- tetragonal ordered Hg0.2Zn0.8Te0.2Se0.8 (space group I-4m2): r²SCAN+rVV10 contribution of {001} to the surface area of the equilibrium crystal shape (ECS) 20.6 %
- monoclinic Sn3(P2O7)2 (space group P21/c): HSE06 formation energy per atom -2.03 eV/atom
- monoclinic Lu2Mn2Si2C (space group C2/m): r2SCAN lowest formation energy of an AB + BA antisite defect pair 2.03 eV
- monoclinic intermetallic Ti2W (space group C2/m): r2SCAN bulk modulus 151 GPa
- rhombohedral CuGeAsTe (space group R3m), neutral vacant Ge site (VGe): r2SCAN vacancy-induced change in total magnetic moment 0.00 Bohr magnetons
- tetragonal osmium germanide (Os2Ge3) (space group P-4c2): r2SCAN average volume per atom 15.5 Å3/atom; vs expt.: volume = 15.02 Å³/atom (diffraction)
- triclinic H14SiC4N2F6 (space group P-1): DD-r²SCANH calculated energy gap 12.06 eV
- Rh2PtSn4 (space group R-3m), (10-11) surface: r2SCAN WF 4.37 eV
- Pt3Cd (space group Pm-3m), (110) surface: r2SCAN WF 4.86 eV
- Cs2GeTe3 (space group Cmc21): r²SCAN+rVV10 average volume per atom 51.2 Å3/atom
- hexagonal intermetallic ReOs3 (space group P63/mmc): r2SCAN theoretical density 22.20 g/cm3, ΔE vs. competing phases -26 meV/atom, cohesive energy per atom 8.07 eV/atom, total density of states (TDOS) at EF 0.55 per eV per atom
- Y2AlSe (space group Cmcm): r2SCAN bulk modulus 74 GPa
- hexagonal intermetallic GdCuAl (space group P-62m): r2SCAN theoretical density 7.11 g/cm3, ΔE vs. competing phases -33 meV/atom, cohesive energy per atom 4.28 eV/atom, total density of states (TDOS) at EF 0.51 per eV per atom
- Y8FeNi7Bi8 (space group F-43m): r2SCAN theoretical density 8.73 g/cm3, ΔE vs. competing phases 92 meV/atom, cohesive energy per atom 4.37 eV/atom, total density of states (TDOS) at EF 0.05 per eV per atom
- RbLi2PSe4 (space group I-42m): r²SCAN+rVV10 calculated minimum direct band gap 1.81 eV
- orthorhombic intermetallic ScHf2Sn (space group Cmcm), (0 1 0) surface: r2SCAN E_surf 0.84 J m-2
- cubic zinc beryllium selenide (Zn3BeSe4) (space group P-43m), Cr substituting for Zn (CrZn): r²SCAN, against HSE06's band edges position of the defect's donor level below E_CBM 2.27 eV, acceptor ionization energy 2.24 eV, deepest defect level measured from the nearest band edge 0.74 eV
- tetragonal molybdenum aluminum germanide (Mo5AlGe2) (space group I4/mcm): r2SCAN average volume per atom 15.1 Å3/atom
- tetragonal intermetallic Zr2Be2Pb (space group P4/mbm), (3 0 1) surface: r2SCAN WF 3.78 eV
- L12 ScAl3: PBEsol formation energy per atom -0.47 eV/atom; vs expt.: formation enthalpy = -0.451 eV/atom (L12 ordered cubic, 300 K)
- Sc2MgIr3 (space group Cmmm), (110) surface: r2SCAN E_surf 2.20 J m-2
- α-ZrW2O8, interstitial Ag atom (Ag(i)): the study of a defect (r²SCAN, against HSE06's band edges) E_form (mid-gap Fermi level, growth conditions favoring the defect) 0.59 eV, mid-gap formation enthalpy ΔHf of the Ag interstitial (Δμ_Ag = 0 relative to the element) 0.59 eV
- orthorhombic CdZn2TeSe2 (space group Cmc21): r²SCAN+rVV10 magnetic moment per atom 0.00 μB/atom
- monoclinic lead tungsten oxide (PbW2O8) (space group P2/c): an optimally tuned hybrid (PBE-based) tuned fraction of short-range exact exchange 20.9 %, spread of the Wannier function used for tuning 1.05 Å²